Calculated properties

According to PET-OMAD-S (machine-learned potential), monoclinic dialuminum trisulfide (space group Cc) (remark: without LO-TO splitting) has an ω_max(Γ) of 496 cm⁻¹.
At the PET-OMAD-S (machine-learned potential) level, tetragonal platinous sulfide (space group P4_2/mmc) (remark: without LO-TO splitting) shows an ω_max(Γ) of 461 cm⁻¹.
According to DFT-PBE, GaBP2 (space group P3m1) (remark: without LO-TO splitting) has an ω_max(Γ) of 703 cm⁻¹.
According to DFT-PBE, B1 lithium bromide (at 15 GPa) (remark: without LO-TO splitting) has an ω_max(Γ) of 330 cm⁻¹. Experiment gives LiBr (Fm-3m) a highest zone-centre phonon of 171 cm⁻¹ (film, 295 K, far-infrared transmission minimum).